Within r²SCAN, Be4SiO6 (C222) is found to have a volume of 7.8 Å³/atom. magnesium dititanate (Cmc21) was studied in r²SCAN, where its volume equals 11.3 Å³/atom. Experiment gives MgTi2O5 (Cmcm) a volume of 11.37 Å³/atom (diffraction). Sr16CoCuSi30 (strontium cobalt copper silicide) (Pmm2) was studied in r²SCAN+rVV10, where its volume equals 22.4 Å³/atom. ScZrCoNiAs2 (R3m) was studied in r²SCAN, where its volume equals 16.2 Å³/atom. Tl3MnO3 (thallium manganese oxide) (P-1) was studied in r²SCAN+U, where its volume equals 21.1 Å³/atom. Within r²SCAN+rVV10, InAl3As4 (I-42m) is found to have a volume of 23.9 Å³/atom. YSc2Au3Sb4 (I-42d) was studied in r²SCAN+rVV10, where its volume equals 22.7 Å³/atom. Pb2Sn2Sb2Te (R-3m) was studied in r²SCAN, where its volume equals 32.1 Å³/atom. Within PBEsol, Hf4CdGaC2 (hafnium cadmium gallium carbide) (P-6m2) is found to have a volume of 16.5 Å³/atom. Within r²SCAN, MgAlSiBAs4 (I-4) is found to have a volume of 20.4 Å³/atom. GaAl4P5 (gallium aluminum phosphide) (R3m) was studied in r²SCAN+rVV10, where its volume equals 20.4 Å³/atom. Within r²SCAN+rVV10, KVO3 (Pbcm) is found to have a volume of 15.2 Å³/atom. Experiment gives it a volume of 15.87 Å³/atom (diffraction). K2Pd3Te4 (potassium palladium telluride) (P6222) was studied in HSE06, where its volume equals 31.0 Å³/atom. LiZrRhSn (F-43m) was studied in r²SCAN+rVV10, where its volume equals 16.6 Å³/atom. NaCaSi4 (sodium calcium silicide) (R-3m) was studied in r²SCAN, where its volume equals 22.6 Å³/atom. Within B3LYP, Ti2SnO6 (C2/m) is found to have a volume of 11.9 Å³/atom. ZrRuSe (zirconium ruthenium selenide) (F-43m) was studied in r²SCAN+rVV10, where its volume equals 18.6 Å³/atom. Within r²SCAN, ZrPtBe intermetallic (Pnma) is found to have a volume of 15.1 Å³/atom. Within r²SCAN, Ba2HgTeO6 (Fm-3m) is found to have a volume of 15.2 Å³/atom. Within r²SCAN, BiMg2SbO6 (R3) is found to have a volume of 11.9 Å³/atom. Within r²SCAN, half-Heusler LuAuSn is found to have a volume of 24.0 Å³/atom. When it is measured, the volume is 23.58 Å³/atom (diffraction). Ba3VTe5 (barium vanadium telluride) (P63/mcm) was studied in r²SCAN, where its volume equals 34.1 Å³/atom. Within r²SCAN+rVV10, Na4Ag2PbBr4Cl4 (I4/mmm) is found to have a volume of 25.2 Å³/atom. Within r²SCAN, antiperovskite Rb3AuO (Pm-3m) is found to have a volume of 33.9 Å³/atom. When it is measured, the volume is 33.29 Å³/atom (diffraction).